Simulation summary

## V5Ge3 in P6_3/mcm, +2% [1-100] uniaxial strain
r2SCAN meta-GGA results
remark: doubtful
DOS within ~0.4 eV of E_F: 0.695 states/eV per atom
spin polarisation near the Fermi level: 15.43 %
maximum local spin moment: 1.178 μ_B
E_strain: 3.868 meV atom⁻¹
applied uniaxial stress (σ > 0 for tension): 4.637 GPa

## Pd2B in Pnnm, at 4 GPa
SCAN results
DOS within ~0.4 eV of E_F: 0.247 states/eV per atom

## Au7Ag2In2 in Immm
r2SCAN meta-GGA results
DOS within ~0.4 eV of E_F: 0.293 states/eV per atom

## La2Pd3PtAgGa3 in Cm
N12 results
DOS within ~0.4 eV of E_F: 0.588 states/eV per atom

## CuCd2Sn3O6 in P4mm
r²SCAN+rVV10 results
DOS within ~0.4 eV of E_F: 0.149 states/eV per atom

## ordered Hf0.5Ti0.5TaO4 in P2/m, at 7.5 GPa
MS-PBEl results
DOS within ~0.4 eV of E_F: 0.281 states/eV per atom
spin polarisation near the Fermi level: 56.83 %
maximum local spin moment: 0.880 μ_B

## WRu6Si5 in Cmmm
r²SCAN+SOC results
DOS within ~0.4 eV of E_F: 0.636 states/eV per atom

## Zr6FeCd5 in Immm, at 2 GPa
GGA-PBEsol results
DOS within ~0.4 eV of E_F: 0.776 states/eV per atom

## ordered Hf0.5Ti0.5Ir2Zn in I4mm
GGA-PBEsol results
DOS within ~0.4 eV of E_F: 0.346 states/eV per atom
relative energy taking the P4/mmm atomic ordering with 100% unlike-species pairs as zero: 54.70 meV atom⁻¹

## BaV4O6 in P4/mmm
r2SCAN meta-GGA results
DOS within ~0.4 eV of E_F: 0.377 states/eV per atom

## Ba4CuAgO8 in Cmmm
GGA-PBEsol results
DOS within ~0.4 eV of E_F: 0.637 states/eV per atom

## MnO4 in P2/m, FM state
rev-vdW-DF2+SOC results
DOS within ~0.4 eV of E_F: 0.431 states/eV per atom
maximum local spin moment: 2.083 μ_B
maximum absolute local orbital moment: 0.014 μ_B

## ordered LaZn0.25Cd0.5Hg0.25Si in C2
r2SCAN meta-GGA results
DOS within ~0.4 eV of E_F: 0.545 states/eV per atom

## FeNi9Cu2 in P4/mmm, +2.4% [001] uniaxial strain
GGA-PBEsol results
DOS within ~0.4 eV of E_F: 1.192 states/eV per atom
spin polarisation near the Fermi level: -49.76 %
maximum local spin moment: 2.727 μ_B
E_strain: 2.882 meV atom⁻¹
applied uniaxial stress (σ > 0 for tension): 3.783 GPa

## InB2P3 in P6_3/m
SOGGA results
DOS within ~0.4 eV of E_F: 0.155 states/eV per atom

## W3MoCu2Al10 in P4/mmm, -1% biaxial strain in the (001) plane
GGA-PBEsol results
remark: doubtful: the average over energy may be far from the value at the Fermi level itself, and can even change the other way
DOS within ~0.4 eV of E_F: 0.172 states/eV per atom

## ZrPt3Se5Te3 in P3m1
SCAN+rVV10 results
DOS within ~0.4 eV of E_F: 0.277 states/eV per atom

## WSi7C8 in P3m1
DFT-LDA results
DOS within ~0.4 eV of E_F: 0.121 states/eV per atom

## Cu6SiO8 in Fm-3m, at 6 GPa
GGA-PBEsol results
DOS within ~0.4 eV of E_F: 0.417 states/eV per atom

## Cu3Nb2S8 in P-3m1
PBEsol+SOC results
DOS within ~0.4 eV of E_F: 0.573 states/eV per atom
maximum local spin moment: 0.162 μ_B
maximum absolute local orbital moment: 0.013 μ_B

## MnFeSn in Pnma
DFT-LDA results
DOS within ~0.4 eV of E_F: 0.920 states/eV per atom
spin polarisation near the Fermi level: -35.76 %
maximum local spin moment: 2.529 μ_B

## TiV2SnS8 in P2/m
DFT-LDA results
DOS within ~0.4 eV of E_F: 0.580 states/eV per atom
spin polarisation near the Fermi level: 51.04 %
maximum local spin moment: 1.014 μ_B

## ordered In2.5Al0.5P2Bi in P3m1
MS0 results
DOS within ~0.4 eV of E_F: 0.153 states/eV per atom

## Hf4NiPd7Zn4 in P-43m
HSE06 hybrid DFT results
DOS within ~0.4 eV of E_F: 0.447 states/eV per atom

## Mn5Ga2Ge in I-4m2, -1% (001) biaxial strain
HSE06 hybrid DFT results
remark: not the ground state
DOS within ~0.4 eV of E_F: 0.409 states/eV per atom
maximum local spin moment: 4.436 μ_B

## C14H10N4Se4 in P-1, at 1 GPa
PBEsol+D3(BJ) results
DOS within ~0.4 eV of E_F: 0.132 states/eV per atom

## VCoFe6Pt2Ni6 in Cm
GGA-PBEsol results
remark: doubtful
DOS within ~0.4 eV of E_F: 1.050 states/eV per atom
spin polarisation near the Fermi level: -40.83 %
maximum local spin moment: 2.657 μ_B

## Ti5Cu6Al in Immm
HSE06 hybrid DFT results
DOS within ~0.4 eV of E_F: 0.447 states/eV per atom
spin polarisation near the Fermi level: -1.88 %
maximum local spin moment: 1.110 μ_B

## Sr2CuFeO3Se in P4/nmm
GGA-PBEsol results
DOS within ~0.4 eV of E_F: 0.390 states/eV per atom
spin polarisation near the Fermi level: -63.48 %
maximum local spin moment: 3.402 μ_B
experiment: ordered moment 4.07 μB (for Fe, 1.5 K, neutron powder diffraction)

## Cr2GaN in R3m, (11-20)-layered antiferromagnetic order
GGA-PBEsol results
DOS within ~0.4 eV of E_F: 0.827 states/eV per atom
maximum local spin moment: 1.380 μ_B
energy relative to the FM-initialized state: -24.83 meV per Cr atom
experiment: Cr2GaN (P63/mmc): ordered moment 1.56 μB (for Cr, 6 K, neutron powder diffraction)

## CrPt9Cu2 in P4/mmm
r2SCAN meta-GGA results
DOS within ~0.4 eV of E_F: 0.923 states/eV per atom
spin polarisation near the Fermi level: 16.39 %
maximum local spin moment: 3.154 μ_B

## Ti2Mo8AlNi in P-1, at 3 GPa
HSE06 hybrid DFT results
DOS within ~0.4 eV of E_F: 0.671 states/eV per atom